## Tb₃NiSi₂ (space group Pnma)
GGA-PBE results
ΔEf: -0.73 eV/atom

## corundum-type gallium oxide, at p = 1.5 GPa
GGA-PBEsol results
cell volume per atom: 9.6 Å^3/atom
experiment: Ga2O3 (C2/m) at ambient pressure: volume = 10.44 Å³/atom (273 K, diffraction)

## iron trigallide (space group P4₂/mnm), biaxial ε∥ = +2%, (001) plane
LAK results
theoretical VBM–CBM gap: 0.73 eV

## GaVC₂ (space group P3m1), uniaxial strain ε = -1.5% along [0001]
GGA-PBE results
cell volume per atom: 12.1 Å^3/atom

## AsGa₄AlN₆ (space group P3m1)
PET-MAD-S 1.6 (machine-learned potential) results
ΔEf: -0.50 eV/atom

## TaNbP₂ (space group Pmm2)
GGA-PBE results
near-Fermi-level density of states (DOS, window half-width ≈ 0.2 eV): 0.179 states/eV per atom

## V₂MnRu (space group P4/mmm), constrained to the V₂MnCo lattice
GGA-PBEsol results
mean nearest-neighbour distance: 2.437 Å
⟨d⟩ from the Ru site to its 8 NNs: 2.516 Å

## 1T-TaSe2 (space group P-3m1), -3% biaxial strain in the (0001) plane
DFT-LDA results
near-Fermi-level density of states (DOS, window half-width ≈ 0.2 eV): 0.453 states/eV per atom
mean carrier speed at the Fermi energy: 6.412 10⁵ m/s
strain energy per atom: 21.20 meV per atom
⟨σ∥⟩ (tension positive): -5.914 GPa

## cubic V₄GeS₈
PET-OMat-S (machine-learned potential) results
ΔEf: -0.85 eV/atom

## WVSe2Te2 (space group P-6m2), on the lattice of WMoSe2Te2
DFT-LDA results
near-Fermi-level density of states (DOS, window half-width ≈ 0.2 eV): 0.582 states/eV per atom
spin polarization near EF: -29.73 %
maximum local spin moment: 0.707 μ_B

## SnSi₃C₂Ge₂ (space group Pmm2)
GGA-PBEsol results
near-Fermi-level density of states (DOS, window half-width ≈ 0.2 eV): 0.229 states/eV per atom

## GeSi₃ (space group R3m), biaxial ε∥ = +3%, (0001) plane
PET-OMat-S (machine-learned potential) results
lowest optical-branch frequency at the BZ center (negative for an imaginary mode): 97.68 1/cm

## NaScHf2O6 (space group I-42m), at 16 GPa
GLLB-SC results
mh* (harmonic average over directions): 1.437 mₑ

## LiBiSe₂ (space group P4mm)
MACE-MPA-0+D3(BJ) (machine-learned potential) results
cell volume per atom: 24.3 Å^3/atom

## trigonal tellurium (space group P3₁21), uniaxial strain ε = -1% along [11̄00]
MACE-MPA-0+D3(BJ) (machine-learned potential) results
remark: doubtful: it relaxed to a cell whose proportions differ from the given one's by over 8%
cell volume per atom: 30.8 Å^3/atom
experiment: unstrained Te (P3121): volume = 33.99 Å³/atom (diffraction)

## YSc₄N₅ (space group I4/m)
r2SCAN+D3(BJ)-ATM results
cell volume per atom: 12.0 Å^3/atom

## strontium selenate (space group F4̄3m), constrained to the BaSeO₄ lattice
GGA-PBEsol results
electron effective mass: 0.42 mₑ

## 3C-SiC (space group F-43m)
GGA-PBEsol results
longitudinal sound speed in the polycrystalline material: 12.10 km s⁻¹
transverse acoustic velocity vT in polycrystalline form: 7.629 km s⁻¹
Debye temperature ΘD from the average sound velocity: 1147 K
experiment: longitudinal speed of sound = 11.2 km/s (cubic), Debye temperature = 1200 K (3C, quoted as acoustic-phonon Debye temperature, approximate); SiC (phase not stated): transverse speed of sound = 7.74 km/s (ceramic, SiC-B grade, density 3.23 g/cm3)

## antimony selenide, free-standing 2D crystal
PET-OMAD-S (machine-learned potential) results
average in-plane Young's modulus of the sheet: 45.07 N/m

## β-tin silicon (space group I4₁/amd), uniaxial strain ε = +1.2% along [110]
GFN1-xTB (tight binding) results
near-Fermi-level density of states (DOS, window half-width ≈ 0.2 eV): 0.529 states/eV per atom
mean carrier speed at the Fermi energy: 8.153 10⁵ m/s
strain energy per atom: 1.347 meV per atom
tension-positive uniaxial stress: 2.324 GPa

## Ni₃Zn₃GaSb (space group Amm2)
SevenNet-l3i5 (machine-learned potential) results
remark: without LO-TO splitting
highest Γ-point phonon frequency: 240 1/cm

## Lu2AgTl (space group Fm-3m)
GGA-PBEsol results
near-Fermi-level density of states (DOS, window half-width ≈ 0.2 eV): 0.664 states/eV per atom
mean carrier speed at the Fermi energy: 3.115 10⁵ m/s

## MgZnCu (space group Imma), uniaxial strain ε = +3.6% along [100]
GGA-PBE results
cell volume per atom: 15.7 Å^3/atom

## SnO, sheet, -0.5% biaxial strain in its plane
PET-OMAD-S (machine-learned potential) results
remark: doubtful: it relaxed to a cell whose proportions differ from the given one's by over 8%
strain energy per atom: 0.215 meV per atom
mean normal membrane stress (tension positive): -0.214 N/m